Computed values

Sb2SeTe2 (R3m), +2% uniaxial strain along [11-20] / r2SCAN+D3(BJ) / volume 30.8 A^3/atom [measured: unstrained Sb2SeTe2 (R-3m): volume = 30.32 Å³/atom (302 K, diffraction)]
AgAl (P-6m2) / DFT (LDA) / volume 15.8 A^3/atom [measured: AgAl (R-3m): volume = 17.18 Å³/atom (diffraction)]
Cs₄TlF₅ (C2/m, No. 12) / DFT-PBE / volume 27.4 A^3/atom
BaCaZr₂O₆ (Imm2, No. 44) / DFT-PBE / volume 14.3 A^3/atom
HfZrVN₃ (P3m1, No. 156) / DFT-PBEsol (remark: doubtful) / volume 10.6 A^3/atom
Ba2ZrTiO6 (P4/mmm), at 2.5 GPa / rigid-ion Morse (force field) / volume 13.7 A^3/atom
SiO2 (P6222), +1% uniaxial strain along [0001] / PET-OMat-S (machine-learned potential) / volume 14.0 A^3/atom [measured: unstrained SiO2 (P6222): volume = 13.23 Å³/atom (diffraction)]
tetragonal zirconia, under 5 GPa pressure / DFT-PBEsol / volume 10.7 A^3/atom [measured: ZrO2 (P42/nmc) at ambient pressure: volume = 11.16 Å³/atom (diffraction)]
CdLa₂P₂Te (P6̄m2, No. 187) / DFT-PBE / volume 34.8 A^3/atom
rutile germanium dioxide, uniaxial [001] strain of +1% / rigid-ion Morse (force field) / volume 9.4 A^3/atom [measured: unstrained GeO2 (P42/mnm): volume = 9.20 Å³/atom (diffraction)]
rutile tin dioxide (P4₂/mnm, No. 136), (001) biaxial strain, ε = -3% / RPBE / volume 12.4 A^3/atom [measured: unstrained SnO2 (P42/mnm): volume = 11.92 Å³/atom (diffraction)]
α-lanthanum sulfide, (001) biaxial strain, ε = +0.5% / PET-OMat-S (machine-learned potential) / volume 25.3 A^3/atom [measured: unstrained La2S3 (Pnma): volume = 25.78 Å³/atom (diffraction)]